## SrCa2Au5 (#38)
r²SCAN results
average volume per atom: 24 Å^3/atom

## RbPt2 (#227)
r²SCAN results
D_calc: 12.85 g/cc
signed distance to the hull of all other phases (positive above): 164 meV per atom
cohesive energy (E_coh): 4.15 eV atom⁻¹
DOS at EF: 0.39 per eV per atom

## La2ScBi3Te2 (#139)
r²SCAN results
D_calc: 7.83 g/cc
signed distance to the hull of all other phases (positive above): 34 meV per atom
cohesive energy (E_coh): 4.15 eV atom⁻¹
DOS at EF: 0.22 per eV per atom

## ZnV2O6 (#2)
r²SCAN results
average volume per atom: 11 Å^3/atom
experimental value: ZnV2O6 (C2): volume 11.07 Å³/atom (diffraction)

## La2Ti2O7 (P21)
HSE06 results
calculated lowest direct bandgap: 4.50 eV
experimental value: optical gap 4.0 eV

## YMgPb (#129)
r²SCAN results
formation enthalpy: -0.5 eV atom⁻¹

## ZrTiO4 (#13)
r²SCAN results
high-frequency dielectric constant ε∞: 5.66
lowest zone-center optical phonon frequency: 140 cm-1
frequency of the highest optical mode at the Γ point (LO–TO splitting included): 830 cm-1
mean infrared-active phonon frequency: 230 cm-1

## KCN (Pmmn), gap: G0W0
the Bethe-Salpeter equation (on r2SCAN's bands, from G0W0's gap) results
calculated energy of the lowest optically active exciton (with Eg from G0W0): 6.43 eV